BaZnF4 [Cmc2_1]
functional: revPBE, Reuss's bound, as under hydrostatic pressure
compression modulus: 48 GPa

K2Si4O9 [P63/m]
functional: HSEsol
calculated direct band gap: 6.99 eV

BaCoF4 [Cmc21]
functional: LDA
a-axis lattice constant: 4.142 Å
lattice parameter b: 14.037 Å
lattice constant c: 5.610 Å
expt.: a = 4.217, b = 14.657, c = 5.866 Å (296 K, diffraction, on the paper's own axes)

Cu3CdTi4O12 [Im-3]
functional: RPBE
spin magnetic moment of Cu: 0.56 Bohr magnetons

rock-salt EuTe [Fm-3m]
functional: r²SCAN+D3
remark: without LO-TO splitting
highest optical phonon frequency at Γ: 115 cm⁻¹
expt.: EuTe (Fm-3m): highest zone-centre phonon 109.5 cm⁻¹ (film, 5 K, far-infrared transmission)

Na2MoO4 [Fd-3m]
functional: r²SCANh
E_f: -2.2 eV per atom
expt.: formation enthalpy -364 kcal/mol, or -2.25 eV/atom (298 K)

BaTiSi3O9 [P-6c2]
functional: PBE+D3
polycrystalline shear modulus G: 56.8 GPa
effective isotropic Young modulus Y: 146 GPa
Poisson's ratio (polycrystalline average): 0.285
elastic tensor component C11: 182 GPa
elastic tensor component C12: 65.4 GPa
elastic tensor component C13: 79.4 GPa

matlockite-type BaClF [P4/nmm]
functional: SCAN
elastic tensor component C33: 66.7 GPa
elastic tensor component C44: 23.0 GPa
elastic tensor component C66: 25.5 GPa
expt.: C33 65.6 GPa (sound velocities), C44 20.4 GPa (sound velocities), C66 23.8 GPa (sound velocities)

Co2Al5 [P6_3/mmc]
functional: vdW-DF3-opt2
a-axis lattice constant: 7.642 Å
lattice constant c: 7.547 Å
expt.: a = 7.672, c = 7.609 Å (Co2Al5 type, hP28)

1T-NiTe2
functional: r²SCAN+rVV10
E_f: -0.2 eV per atom
expt.: formation enthalpy -21 kcal/mol (298 K)

LiI [Fm-3m], geometry optimized at the r²SCAN+rVV10 level
functional: r²SCAN
electronic dielectric constant: 3.87
expt.: electronic permittivity 3.8 (tabulated)

SmPd2Al3 [P6/mmm]
functional: GGA-PBE
longitudinal velocity of sound: 5.31 km s⁻¹
transverse sound velocity: 2.97 km s⁻¹
Debye characteristic temperature: 374 K